| formula | symmetry | method | result | experiment |
|---|---|---|---|---|
| Ag2MgInS4 | I-4 | r²SCAN | shear modulus 10.4 GPa; E 29.4 GPa; Poisson's ratio ν 0.42; mass density 4.23 g cm⁻³; bulk modulus 59.0 GPa; universal anisotropy index (5G_V/G_R + K_V/K_R − 6) 3.0 | - |
| ScZrRhAu | P4mm | r²SCAN | DOS at the Fermi level 0.83 per eV per atom | - |
| Ag2ZrS3 | Cc | HSE06 | calculated bandgap energy 1.5 eV | - |
| Y3IrSi3 | C2/m | r²SCAN | absorption cross section per particle volume (C_abs/V) for a small sphere immersed in water, 400 to 700 nm 13 μm²/μm³; absorption cross section per particle volume (C_abs/V) for a small sphere immersed in water, 700 to 1350 nm 7.3 μm²/μm³ | - |
| Cs3Tl3PbCl8 | R-3m | r2SCAN+rVV10 shifted to the HSE06 gap | direct absorption onset at α = 1 μm⁻¹ 4.75 eV; calculated blueshift of the absorption onset from the bandgap 0.34 eV; direct absorption onset at α = 10 μm⁻¹ 5.25 eV; α at 589 nm (direct transitions only) 0.00 per μm; maximum theoretical PV efficiency for a 0.5-micrometer-thick absorber (direct absorption only) 0.0 % | - |
| CoFe(PO4)2 | P1 | r2SCAN+U | Co 3d PDOS per atom integrated over occupied states 6.8; band center ε_3d − E_VBM of occupied Co states -4.85 eV; Fe 3d PDOS per atom integrated over occupied states 5.6; band center ε_3d − E_VBM of occupied Fe states -5.53 eV; P 3p PDOS per atom integrated over occupied states 1.0; band center ε_3p − E_VBM of occupied P states -5.15 eV | - |
| La2Pt3Al4Si | P-4m2 | r²SCAN | volume 20 Å3/atom | - |
| ScTiPt6 | P4/mmm | r²SCAN | Sc 3d PDOS per atom integrated over occupied states 1.8; centroid of the occupied Sc 3d PDOS (E_F = 0) -3.27 eV; Ti 3d PDOS per atom integrated over occupied states 2.7; centroid of the occupied Ti 3d PDOS (E_F = 0) -3.11 eV; Pt 5d PDOS per atom integrated over occupied states 8.9; centroid of the occupied Pt 5d PDOS (E_F = 0) -3.66 eV | - |
| Ca3Zn2Sb4 | C2/m | r2SCAN+rVV10 | unscreened Drude ħω_p 2.60 eV; lowest bare plasma energy over all polarisations 0.85 eV; lowest plasmon energy 13.52 eV; total solar absorptance of an opaque surface 55 %; visible light transmission (VLT) through a 10 nm film 38 %; width of the hyperbolic region 0.21 eV | - |
| CsGdSeS | P63mc | HSE06 | calculated minimum vertical gap between the valence and conduction bands 2.80 eV | - |
| CaMg3Ta2N6 | C2/m | r2SCAN shifted to the HSE06 gap | index of refraction at 589 nm for light polarized 35° from the c-axis 2.73; refractive index at 589 nm in a direction 47° from the a axis 2.81; refractive index n_b at 589 nm 3.11 | - |
| cadmium arsenate | P-1 | r²SCAN | electron effective mass at 4° from [110] 0.28 m_e; electron effective mass at 17° from [1−1−1] 0.30 m_e; electron effective mass at 20° from [1−11] 0.33 m_e | - |
| Sr2Pd5Cu2Sb | P4/mbm | r²SCAN | shortest Pd–Cu distance 2.56 Å; shortest Sr–Cu distance 2.80 Å; shortest Pd–Sb distance 2.87 Å | - |
| FrZnH3 | P21/c | r²SCAN | Zn 3d PDOS per atom integrated over occupied states 10; band center ε_3d − E_VBM of occupied Zn states -5.02 eV; H 1s PDOS per atom integrated over occupied states 1.6; band center ε_1s − E_VBM of occupied H states -1.52 eV | - |
| TlAgCoBr4 | I-4 | HSE06 | calculated bandgap energy 3.1 eV | - |
| Ca3Zn2Si4 | C2/m | r²SCAN | volume 21 Å3/atom | - |
| In2TiF8 | C2/m | r2SCAN+U+rVV10 | linear pressure coefficient of E_g -9.0 meV/GPa; calculated band gap volume deformation potential 0.37 eV; calculated derivative of the smallest direct gap with respect to ln V -0.53 eV; bulk modulus 41.5 GPa | - |
| CsSr2BiO5 | Immm | r²SCAN | effective electron mass in the c direction 0.50 m_e; electron effective mass along a 0.52 m_e; electron effective mass along b 1.1 m_e | - |
| AgMg2GeTe4 | I-42m | r2SCAN+rVV10 | calculated bandgap energy 0.0 eV | - |
| CuTaF6 | I4/m | r²SCAN | cohesion energy calculated with SO coupling 4.98 eV/atom | - |
| NaY2PaS6 | R3 | r2SCAN+rVV10 shifted to the HSE06 gap | n_∞ 2.32; ε_∞ 5.41; optical constant n at 589 nm 2.46; long-wavelength refractive-index anisotropy 0.012; birefringence at a wavelength of 589 nm 0.013; constringence 12 | - |
| NbCuGaAl | Pmmm | r²SCAN | reflectivity at 450 nm 45 %; reflectivity at 550 nm 45 %; reflectivity at 633 nm 45 %; reflectivity at 650 nm 45 % | - |
| Nb2O5 | P1 | HSE06 | calculated bandgap energy 3.0 eV | Nb2O5 (phase not stated): band gap 3.4 eV (n-type) |
| Sr2Mg2In3 | Cmcm | r²SCAN | stiffness matrix element C44 21.8 GPa; stiffness matrix element C55 31.8 GPa; stiffness matrix element C66 18.9 GPa | - |
| Ta2Pd9Al | P4/mmm | r²SCAN | interband contribution to ε_2 at 0.5 eV 23; interband contribution to ε_2 at 0.75 eV 19; interband contribution to ε_2 at 1 eV 25; interband contribution to ε_2 at 1.25 eV 27; interband contribution to ε_2 at 1.5 eV 33; interband contribution to ε_2 at 2 eV 39 | - |
| MgVP2O7 | C2 | HSE06 | calculated minimum vertical gap between the valence and conduction bands 4.24 eV | - |
| CaMg9Au3 | C2/m | r²SCAN | Ca 3d partial density of states at the Fermi level per eV per Ca atom 0.97; Au 5d partial density of states at the Fermi level per eV per Au atom 0.070 | - |
| SrRhCuSb2 | P4/nmm | r²SCAN | reflectivity at 450 nm 43 %; reflectivity at 550 nm 42 %; reflectivity at 633 nm 51 %; reflectivity at 650 nm 53 % | - |
| Li3Mn3Ti2O10 | P-1 | HSE06 | calculated minimum vertical gap between the valence and conduction bands 2.95 eV | - |
| Ce2IrIn8 | P4/mmm | r²SCAN | bulk elastic modulus 69 GPa | bulk modulus 69.4 GPa (tetragonal Ho2CoGa8 type, powder, 295 K, high-pressure x-ray diffraction) |
| C6H18Cl2N18O4Zn | P3 | r2SCAN+rVV10 | volume 9 Å3/atom | volume 9.71 Å³/atom (296 K, diffraction) |
| AgIrTe4 | P2/m | r2SCAN+rVV10 | unscreened Drude ħω_p 2.40 eV; lowest bare plasma energy over all polarisations 1.40 eV; lowest plasmon energy 18.09 eV; total solar absorptance of an opaque surface 48 %; visible light transmission (VLT) through a 10 nm film 28 %; width of the hyperbolic region 0.00 eV | - |